First-principles data

Compound	Space group	Case	Functional	Remark	Result	expt.
ferroelectric orthorhombic hafnium oxide	-	(010) slab, 15.0 Å thin film	HSE06@PBE	-	computed direct band gap 5.455 eV	bulk HfO2 (monoclinic, P21/c): smallest direct gap = 5.61 eV (powder, 300 K, diffuse reflectance)
Hf2TiCN2	I4/mmm	(001) surface, 13.7 Å film	r²SCAN+SOC	-	density of states within about 0.2 eV of the Fermi energy 0.276 states/eV per atom	-
AlSc2N3	I4/mmm	-	r²SCAN	-	volume 10.5 Å^3/atom	-
YNaSeS	Cm, No. 8	-	SevenNet-0 (machine-learned potential)	-	heat of formation -1.79 eV atom⁻¹	-
wurtzite InSb	P63mc	(10-10) surface, 4.0 Å film	PW91	-	ionization potential 4.70 eV	InSb (F-43m): ionisation energy = 4.77 eV (photothreshold)
Rb$_2$N$_2$O$_3$Se$_3$	Pm, No. 6	-	AM05	doubtful	m$_h$* (harmonic average over directions) 2.621 m0	-
spinel sodium molybdate	-	point defect Ta$_\text{Mo}$, 1 in every 8 substituted	SCAN	doubtful: it includes the strain energy of another functional's geometry	substitution energy 0.59 eV	-
CdHgSTe	P3m1	(11-20) surface, 4.3 Å film	PBE	-	ionization potential 5.44 eV	-